Calculated properties

- SrCaPb2S6 (I-42m): LDA calculated band gap Eg 0.0 eV
- SnSSe, sheet, +1% in-plane biaxial strain: SCAN calculated band gap Eg 1.4 eV
- SbB2N3 (Cmcm), at 4 GPa: PBE calculated band gap Eg 0.2 eV
- TaLi3O4 (No. 31), uniaxial strain ε = -0.5% along [001]: HSE06 calculated band gap Eg 7.0 eV [experiment: unstrained TaLi3O4 (alloy, Fm-3m): band gap = 4.65 eV]
- GaAlIn3N2P3 (No. 8): HSEsol calculated band gap Eg 0.0 eV
- Li8SiGeO8 (No. 38), uniaxial strain ε = -0.5% along [010]: r²SCAN calculated band gap Eg 5.2 eV
- RbSbO2 (No. 15): r2SCAN+rVV10 calculated band gap Eg 2.5 eV
- Bi6Se2Te7 (No. 12): HSE06 calculated band gap Eg 0.9 eV
- MnInO3 (No. 194), spin polarisation off: r²SCAN calculated band gap Eg 0.0 eV
- Al2Ga6TeSe7 (No. 156): r²SCAN calculated band gap Eg 0.9 eV
- WHfO4 (No. 123): PBEsol calculated band gap Eg 0.0 eV
- TiCaO3 (No. 62), at the lattice parameters of CaMnO3: HSE06 calculated band gap Eg 4.0 eV [experiment: unstrained TiCaO3 (orthorhombic perovskite, Pnma): band gap = 3.5 eV]
- SnFe3 (No. 225): PBEsol calculated band gap Eg 0.0 eV
- GaBAsSb (No. 160), pressurized to 1 GPa: LDA calculated band gap Eg 0.0 eV
- HfSn3O8 (R-3m): HSE06@PBE calculated band gap Eg 3.5 eV
- β-NaFeO2-type ZnGeN2: PBE0@PBE calculated band gap Eg 3.9 eV [experiment: band gap = 3.3 eV (orthorhombic)]